Calculated properties

Formula & Symmetry & Case & Method & Remark & Result & experiment \\
\hline
NbMo$_{2}$Pt$_{2}$Al$_{4}$ & C222 & under 4 GPa pressure & SG4 & - & calculated E$_{g}$ 0.00 eV & - \\
Sc3TiSn2N2 & P3m1 & +1.6% biaxial strain in the (0001) plane & HSE06 & - & cell volume per atom 16.5 Å^3/atom & - \\
SiO$_{2}$ & Ia$\bar{3}$d & +1.5% biaxial strain parallel to (111) & DD-PBE0 & - & calculated minimum vertical band gap 10.58 eV & unstrained SiO2 (P42/mnm): optical gap 8.75 eV (single crystal, 290 K, optical absorption threshold) \\
C5H5NO3S & P21/c & at 4 GPa & HSE06+D3(BJ) & - & min. optical phonon freq. at Γ (imag. as negative) 33.04 cm^-1 & - \\
TaWCo$_{6}$ & I4mm & - & EAM (force field) & - & Hill shear modulus 49.49 GPa; VRH Young's modulus 137.7 GPa; C11 223.3 GPa; C12 209.3 GPa; C13 196.8 GPa; C33 241.7 GPa & - \\
Ge5Si8C & R3m & -3% biaxial strain in the (0001) plane, other dimensions held & vdW-DF & - & calculated E$_{g}$ 0.00 eV & - \\
C20H12N4NiS8 & P-1 & at 1 GPa & rVV10 & - & a-axis lattice constant 5.690 Å; cell length b 7.456 Å; lattice parameter c 13.08 Å; density ρ 1.958 g/cm³; average nearest-neighbor distance 1.309 Å; d$_{min}$(C–first shell) 1.092 Å & - \\
delta-Al$_{3}$Ni$_{2}$ & P$\bar{3}$m1 & - & rSCAN & - & D(E) averaged from about 0.2 eV below to about 0.2 eV above E$_{F}$ 0.242 states/eV per atom & - \\
Ga2AlPAs2 & Imm2 & -3% biaxial strain in the (010) plane, other dimensions held & LDA & - & strain-induced change in total energy 25.39 meV per atom; average in-plane normal stress (+ tensile, − compressive) -6.672 GPa & - \\
Ni$_{3}$Pt$_{5}$Si$_{4}$ & I$\bar{4}$2m & I$\bar{4}$2m-type order, 58% pairs of dissimilar atoms & optPBE-vdW & - & D(E) averaged from about 0.4 eV below to about 0.4 eV above E$_{F}$ 0.459 states/eV per atom; relative energy vs. the I$\bar{4}$2m ordering with 75% heteroatomic pairs 25.15 meV per atom & - \\
C$_{8}$H$_{7}$SbO$_{2}$ & P2$_{1}$ & - & rVV10 & doubtful & hole effective mass (harmonic mean over directions) 4.987 m_0 & - \\
Au5Cu3 & I4mm & at 8 GPa & AM05 & - & D(E) averaged from about 0.2 eV below to about 0.2 eV above E$_{F}$ 0.257 states/eV per atom & - \\